r2SCAN meta-GGA gives Tl2MoSe4 (space group P-62m) a cell volume per atom of 29 A^3/atom.
DFT (PBEsol) gives ZrNiCu2 (space group Cm) a cell volume per atom of 14 A^3/atom.
r2SCAN meta-GGA predicts that Y8Si (space group Pbcm) has a cell volume per atom of 32 A^3/atom.
r2SCAN+rVV10 predicts that CsSb (space group #14) has a cell volume per atom of 46 A^3/atom. Measurements on CsSb (P212121) find a volume of 46.16 Å³/atom (diffraction).
r2SCAN meta-GGA gives Nb2MnCoSi2 (space group #189) a cell volume per atom of 14 A^3/atom.
r2SCAN meta-GGA predicts that MoMn3Al2Ge2 (space group #115) has a cell volume per atom of 14 A^3/atom.
r2SCAN meta-GGA gives NiCuAg3 (space group Pbcm) a cell volume per atom of 15 A^3/atom.
r2SCAN meta-GGA predicts that FeCoGe2 (space group #160) has a cell volume per atom of 15 A^3/atom.
r2SCAN meta-GGA predicts that Nb5Ru4B (space group #2) has a cell volume per atom of 15 A^3/atom.
r2SCAN meta-GGA gives SrGePN3 (space group #82) a cell volume per atom of 17 A^3/atom.
r2SCAN meta-GGA predicts that Ni2GeSi (space group P21/m) has a cell volume per atom of 13 A^3/atom.
r2SCAN meta-GGA predicts that Na4WSe4S (space group #2) has a cell volume per atom of 29 A^3/atom.
r2SCAN+rVV10 predicts that half-Heusler TiPdSb has a cell volume per atom of 20 A^3/atom.
r2SCAN meta-GGA gives WCu3 (space group #2) a cell volume per atom of 13 A^3/atom.
r2SCAN meta-GGA predicts that HoTi2Al (space group #139) has a cell volume per atom of 21 A^3/atom.
r2SCAN+rVV10 predicts that Sc2V3Sb4 (space group #194) has a cell volume per atom of 22 A^3/atom.
r2SCAN+rVV10 gives ZrTa2O7 (space group Ima2) a cell volume per atom of 12 A^3/atom.
r2SCAN meta-GGA predicts that CrV(PO4)N (space group #5) has a cell volume per atom of 11 A^3/atom.
r2SCAN+rVV10 gives CuMgAlTe3 (space group #14) a cell volume per atom of 27 A^3/atom.
r2SCAN+rVV10 gives KMoO2(PO4) (space group Fddd) a cell volume per atom of 14 A^3/atom.
r2SCAN+rVV10 predicts that GaNbMoO7 (space group #33) has a cell volume per atom of 11 A^3/atom.
r2SCAN meta-GGA predicts that Ti5W3In2 (space group #129) has a cell volume per atom of 17 A^3/atom.
r2SCAN meta-GGA gives TaO (space group #166) a cell volume per atom of 14 A^3/atom. When TaO (Fm-3m) is measured, the volume is 10.81 Å³/atom (diffraction).
r2SCAN+rVV10 gives NiSb2Te5 (space group #166) a cell volume per atom of 28 A^3/atom.